Simulation summary

Formula & Space group & Case & measured & Theory & Remark & Result \\
\hline
AgSbSe2 (silver antimony diselenide) & P3m1, #156 & - & - & PET-OMat-S+D3(BJ) (machine-learned potential) & - & atomic volume 29.5 Å^3/atom \\
monoclinic indium digermanate & - & - & volume = 12.54 Å³/atom (diffraction) & DFT (PBE) & - & atomic volume 13.5 Å^3/atom \\
GeCoSi & F-43m, #216 & - & - & DFT (PBEsol) & - & near-Fermi-level density of states (DOS, window half-width ≈ 0.2 eV) 0.422 states/eV per atom; mean carrier speed at the Fermi energy 6.583 10⁵ m/s; polycrystalline shear modulus in the Voigt-Reuss-Hill approximation 52.24 GPa; VRH Young's modulus 141.0 GPa; elastic modulus C11 211.7 GPa; elastic modulus C12 128.3 GPa \\
ordered AlSe0.75S0.25 & P3m1, #156 & - & - & PBE+D3(BJ) & - & computed VBM–CBM gap 1.14 eV \\
bismuth antimonide Bi7Sb & R3m, #160 & +2% [0001] uniaxial strain & - & DFT (PBE) & - & atomic volume 36.9 Å^3/atom \\
Bi2Al4O9 & Pbam & - & - & HSE06@PBE & - & computed smallest direct gap 3.987 eV \\
B2NAs & P3m1 & - & - & DFT (PBEsol) & - & mass per unit volume 4.750 g/cm^3; mean NN distance 1.720 Å; cell parameter a 2.986 Å; c-axis lattice parameter 5.005 Å; average distance from the As site to its 4 nearest neighbors 1.969 Å \\
Bi2S2Se & P-3m1, #164 & - & - & hybrid DFT (HSE06) & - & computed VBM–CBM gap 0.29 eV \\
B1 rubidium chloride & - & at 4.5 gigapascals & RbCl (Fm-3m) at ambient pressure: volume = 35.60 Å³/atom (diffraction) & DFT (r2SCAN) & - & atomic volume 30.4 Å^3/atom \\
CuZr & Cmcm & +1.5% biaxial strain in the (100) plane & - & optB86b-vdW & - & near-Fermi-level density of states (DOS, window half-width ≈ 0.2 eV) 0.995 states/eV per atom; mean carrier speed at the Fermi energy 2.339 10⁵ m/s \\
SrBaOSe & P4/mmm, #123 & at 6 gigapascals & - & DFT (PBE) & - & relative change in volume ΔV/V0 -9.637 % \\
Li4PCl & R-3m, #166 & under biaxial strain of -1.5% in the (0001) plane & - & HSE06@PBE & - & computed VBM–CBM gap 1.45 eV \\
Ni4AlAs3 & P-6m2 & -1.5% uniaxial strain along [0001], other dimensions held & - & DFT (PBE) & - & near-Fermi-level density of states (DOS, window half-width ≈ 0.2 eV) 0.537 states/eV per atom \\
AlNb4C3 MAX phase & - & at 2 gigapascals & - & DFT (PBE) & - & atomic volume 13.0 Å^3/atom \\
Al2O3 (aluminum(III) oxide) & R3m, #160 & -3% equibiaxial strain in (0001), other strain components zero & unstrained Al2O3 (corundum, R-3c): highest zone-centre phonon = 751 cm⁻¹ (ceramic, Raman backscattering) & DFT (PBE) & without LO-TO splitting & highest optical phonon frequency at Γ 948 cm-1 \\
GaS (gallium monosulfide) & - & free-standing 2D crystal, in-plane uniaxial ε = +0.75%, ⊥ shortest lattice translation & - & DFT (PBEsol) & - & z_max − z_min of the atomic positions 4.606 Å; maximum first-shell Ga–neighbour separation r_max 2.435 Å; in-plane strain perpendicular to the loading direction -0.180 % \\
Mn-Fe-Pd-Ni compound MnFePd3Ni3 & Amm2, #38 & under biaxial strain of +1.5% in the (001) plane & - & DFT (PBEsol) & - & net magnetic moment μ 1.20 μB per atom \\
hexagonal WC & P-6m2 & -4.5% biaxial strain in the (0001) plane & - & DFT (PBEsol) & without LO-TO splitting & highest optical phonon frequency at Γ 670 cm-1 \\
GeSi5 & P-6m2, #187 & - & - & MS2 & doubtful: it includes the strain energy of another functional's geometry & ΔEf 0.03 eV per atom \\
Mg2Cd4ZnSe7 & R3m & +3% uniaxial strain along [0001], other dimensions held & - & DFT (PBEsol) & - & harmonic mean of the directional hole effective masses 0.282 mₑ; E(ε) − E(0) 5.805 meV atom⁻¹; σ (uniaxial, tension positive) 2.479 GPa \\
K2Fe4O7 & P-31m & - & - & PBE+U & - & ΔEf -1.77 eV per atom \\
InGaZnO4 (indium gallium zinc oxide) & R3m, #160 & -2% [11-20] uniaxial strain & unstrained InGaZnO4 (amorphous): electron mass = 0.34 m_e & PBE+D3(BJ) & - & average electron effective mass 0.20 mₑ \\
titanium molybdenum tin sulfide TiMo2SnS8 & C2/m, #12 & - & - & GFN1-xTB (tight binding) & doubtful: it relaxed to a cell whose proportions differ from the given one's by over 8% & atomic volume 19.4 Å^3/atom \\
InVSe4 & P21/c & spins ferromagnetic & - & hybrid DFT (HSE06) & - & computed VBM–CBM gap 0.00 eV \\
Ca-Mg-Tl compound Ca6MgTl & R-3m, #166 & under biaxial strain of -3% in the (0001) plane & - & DFT (PBEsol) & - & atomic volume 31.6 Å^3/atom \\
anti-K2NiF4-type Ca4P2O & - & - & - & PET-OMat-S (machine-learned potential) & - & incompressibility 62 GPa \\
Mo-Pt compound MoPt2 & Immm, #71 & +4.5% [001]/[010] shear strain & - & CHGNet 0.3.0 (machine-learned potential) & - & E(ε) − E(0) 3.221 meV atom⁻¹; tangential stress 1.787 GPa \\
Ta3SbO10 & Pm, #6 & uniaxial [100] strain of +1.6%, laterally clamped & - & HSE06@PBE & - & computed smallest direct gap 3.931 eV \\
lanthanum iron aluminum oxide LaFeAl2O6 & Fm-3m, #225 & - & - & DFT (PBEsol) & not the ground state & net magnetic moment μ 0.50 μB per atom \\
AlNbO4 (aluminum orthoniobate) & Cmmm, #65 & - & - & MACE-MPA-0 (machine-learned potential) & - & incompressibility 198 GPa \\
zhangpeishanite (BaFCl) & - & - & - & r²SCAN+D3(BJ) & without LO-TO splitting & highest optical phonon frequency at Γ 289 cm-1 \\
InBN2 & R-3m, #166 & - & - & PW91 & - & atomic volume 9.1 Å^3/atom \\